* Ca3Sb2 (Pnma): HSE06 computed band gap 1.3 eV
* Li2Ca4O5 (P-3m1): an optimally tuned hybrid computed band gap 6.6 eV
* HgCdO2 (P6_3/mmc): HSE06 computed band gap 1.9 eV
* ZrSiO4 (I4_1/amd): r2SCAN+rVV10 computed band gap 5.3 eV; vs expt.: band gap 6.5 eV (body-centred tetragonal, approximate)
* Sr2MgTeO6 (C2/m): HSE06 computed band gap 4.6 eV
* βII-Li2ZnSiO4: DD-r2SCANH with spin-orbit coupling computed band gap 8.0 eV
* CaIn2Te4 (Cccm): HSE06 computed band gap 1.5 eV
* Na2NiO2 (Cmc2_1): HSE06 computed band gap 3.8 eV
* Cs2LiScBr6 (R-3m): HSE06 computed band gap 4.4 eV
* TlAl2PS2 (P-4m2): HSE06 computed band gap 2.3 eV
* LuBiO2Cl2 (P4mm): HSE06 computed band gap 4.0 eV
* NaInO2 (I4_1/amd), start: r²SCAN: GW (G₀W₀@r2SCAN) computed band gap 3.6 eV; vs expt.: NaInO2 (R-3m): band gap 3.85 eV (powder, diffuse reflectance)
* Pt2PdGa (P4/mmm): r2SCAN computed band gap 0.0 eV
* LaBS3 (Pna2_1): an optimally tuned hybrid with spin-orbit coupling computed band gap 4.0 eV; vs expt.: band gap 3.18 eV
* Sc2Zr3Te10 (C2/m): PBE computed band gap 0.0 eV
* SrPtAl (P4/nmm): r2SCAN+rVV10 computed band gap 0.0 eV
* LaCuPb (P6_3/mmc): r2SCAN computed band gap 0.0 eV
* La2ThN3 (I4/mmm): PBE computed band gap 0.0 eV
* Na3TcO5 (P4/nmm): HSE06 computed band gap 2.9 eV
* NbOCl2F (P-1): HSE06 computed band gap 3.1 eV
* Li3ErCl6 (P321): HSE06 (remark: 4f levels left out) computed band gap 6.7 eV
* BaNiP (Cmce): r2SCAN computed band gap 0.0 eV
* LuGa2 (Imma): PBEsol computed band gap 0.0 eV
* LiSr2Cu3Se4 (Pmc21): r2SCAN+rVV10 computed band gap 1.2 eV